Simulation summary

Crystal, Space group, lab value, Theory, Remark, E_f [eV/atom]
monoclinic Sn3Ge3S2Te4, "Cm, monoclinic", -, optPBE-vdW, -, -0.3
tetragonal CoAlGe, "P4/nmm, tetragonal", -, HSE06, -, -0.3
triclinic Mg2BiAsP2, "P1, triclinic", -, PBEsol, -, -0.3
orthorhombic Cr5Cu, "Cmmm, orthorhombic", -, PBEsol, -, 0.2
Mg2RhAl3, R-3m, -, HSE06, doubtful: it includes the strain energy of another functional's geometry, -0.5
cubic TiNi2Sn, "Fm-3m, cubic", "formation enthalpy -187 kJ/mol, or -0.485 eV/atom (298 K, direct reaction calorimetry)", RPA@PBEsol, doubtful: it includes the strain energy of another functional's geometry, -0.5
half-Heusler LiAlSn, F-43m, -, PBEsol, -, -0.2
monoclinic NaSbOCl4, "C2/m, monoclinic", -, BEEF-vdW, -, -1.2